Simulation summary

Task: estimate the DFT (r2SCAN) result for a 2D slab of MoSSe (under an in-plane biaxial strain of +3%).
Answer: lowest optical-branch frequency at the BZ center (negative for an imaginary mode) 200.0 cm⁻¹

Q: What does DFT (PBEsol) give for AgCuCl2 in R3m (at 6 GPa)?
A: The lowest optical-branch frequency at the BZ center (negative for an imaginary mode) is -30.30 cm⁻¹.

Q: What does PET-OMat-S (machine-learned potential) give for Lu2O3 in P-3m1, No. 164?
A: The lowest optical-branch frequency at the BZ center (negative for an imaginary mode) is 100.8 cm⁻¹.

Q: What does DFT (PBEsol) give for CuPt-ordered In0.5Ga0.5Sb in R3m, No. 160 (-1% (0001) biaxial strain)?
A: The lowest optical-branch frequency at the BZ center (negative for an imaginary mode) is 32.38 cm⁻¹.

Q: What does DFT (PBE) give for GaPO4 in I-4, No. 82?
A: The lowest optical-branch frequency at the BZ center (negative for an imaginary mode) is 129.3 cm⁻¹, the mean high-frequency relative permittivity is 2.442, the isotropically averaged refractive index n(λ → ∞) is 1.563 and the double refraction (ne − no) is 0.013.
When GaPO4 (P3121) is measured, the electronic permittivity is 2.57 (optical). When GaPO4 (quartz type, P3121) is measured, the refractive index is 1.603 (at 589 nm).

Q: What does DFT (PBEsol) give for YAlO3 in R-3c, No. 167 (under +3.38% shear between [0001] and [1-100])?
A: The lowest optical-branch frequency at the BZ center (negative for an imaginary mode) is -53.46 cm⁻¹, the mean high-frequency relative permittivity is 4.280 and the isotropically averaged refractive index n(λ → ∞) is 2.069.
Experimentally, unstrained YAlO3 (Pnma) has a refractive index of 1.95. Experimentally, unstrained YAlO3 (orthorhombic distorted perovskite (Pbnm), Pnma) has an electronic permittivity of 3.7 (single crystal, along c, 300 K, spectroscopic ellipsometry).

Q: What does SevenNet-0 (machine-learned potential) give for AuGaO3 in C2/c, No. 15?
A: The lowest optical-branch frequency at the BZ center (negative for an imaginary mode) is -34.87 cm⁻¹.

Task: estimate the Stillinger-Weber (force field) result for ordered HgS0.5Se0.5 in Cm, No. 8.
Answer: lowest optical-branch frequency at the BZ center (negative for an imaginary mode) 41.33 cm⁻¹

Q: What does rigid-ion Morse (force field) give for TiSiO4 in Cmmm, No. 65?
A: The lowest optical-branch frequency at the BZ center (negative for an imaginary mode) is 38.38 cm⁻¹.

Task: estimate the DFT (PBEsol) result for AlGaN2 in P4/mmm (-0.5% uniaxial strain along [110]).
Answer: lowest optical-branch frequency at the BZ center (negative for an imaginary mode) 220.1 cm⁻¹ and mean high-frequency relative permittivity 6.482
In experiments on Al0.5Ga0.5N (alloy, P63mc), the electronic permittivity is 4.4 (film, in the basal plane, infrared ellipsometry).

Q: What does DFT (PBE) give for ZnWO3 in C2/m, No. 12?
A: The lowest optical-branch frequency at the BZ center (negative for an imaginary mode) is 91.55 cm⁻¹.

Q: What does SevenNet-0 (machine-learned potential) give for Sr2CaO3 in P-3m1, No. 164 (-2.4% (0001) biaxial strain)?
A: The lowest optical-branch frequency at the BZ center (negative for an imaginary mode) is 93.54 cm⁻¹.

Task: estimate the MACE-MPA-0 (machine-learned potential) result for NaNS2 in Imm2, No. 44 (remark: doubtful: it relaxed to a cell whose proportions differ from the given one's by over 8%).
Answer: lowest optical-branch frequency at the BZ center (negative for an imaginary mode) 40.47 cm⁻¹

Task: estimate the GFN1-xTB (tight binding) result for WTiS3Se in P3m1, No. 156.
Answer: lowest optical-branch frequency at the BZ center (negative for an imaginary mode) 18.04 cm⁻¹

Q: What does DFT (PBEsol) give for TiOSe in F-43m, No. 216 (in the ZrOSe lattice)?
A: The lowest optical-branch frequency at the BZ center (negative for an imaginary mode) is -209.8 cm⁻¹.

Q: What does PET-OMat-S (machine-learned potential) give for Sc2YN3 in C2/m?
A: The lowest optical-branch frequency at the BZ center (negative for an imaginary mode) is 144.7 cm⁻¹.

Task: estimate the PET-MAD-S 1.6 (machine-learned potential) result for a sheet of CdBr2 (on the lattice of CdCl2).
Answer: lowest optical-branch frequency at the BZ center (negative for an imaginary mode) 74.80 cm⁻¹

Q: What does DFT (r2SCAN) give for y-Y2Si2O7?
A: The lowest optical-branch frequency at the BZ center (negative for an imaginary mode) is 107.8 cm⁻¹, the mean high-frequency relative permittivity is 3.099 and the isotropically averaged refractive index n(λ → ∞) is 1.760.
Experimentally, Y2Si2O7 (phase not stated) has a refractive index of 1.738 (at 589 nm, middle principal value).

Q: What does PET-OMat-S (machine-learned potential) give for FePtSi4 in R-3m, No. 166?
A: The lowest optical-branch frequency at the BZ center (negative for an imaginary mode) is 75.11 cm⁻¹.

Q: What does DFT (PBEsol) give for YSeH in P-6m2 (+1.2% uniaxial strain along [11-20])?
A: The lowest optical-branch frequency at the BZ center (negative for an imaginary mode) is 188.7 cm⁻¹.

Task: estimate the PBE+D3(BJ) result for WMoSe4 in P-6m2.
Answer: lowest optical-branch frequency at the BZ center (negative for an imaginary mode) 28.49 cm⁻¹, mean high-frequency relative permittivity 13.73 and isotropically averaged refractive index n(λ → ∞) 3.705

Task: estimate the PET-OMat-S (machine-learned potential) result for cubic HfO2 in Fm-3m, No. 225.
Answer: lowest optical-branch frequency at the BZ center (negative for an imaginary mode) 235.1 cm⁻¹

Task: estimate the PET-OMAD-S (machine-learned potential) result for ordered CdS0.5Se0.5 in P3m1, No. 156 (uniaxial strain ∥ [0001]: +1.5%).
Answer: lowest optical-branch frequency at the BZ center (negative for an imaginary mode) 37.65 cm⁻¹

Task: estimate the DFT (r2SCAN) result for YCoGa5 in P4/mmm, No. 123 (at a pressure of 3 GPa).
Answer: lowest optical-branch frequency at the BZ center (negative for an imaginary mode) 90.99 cm⁻¹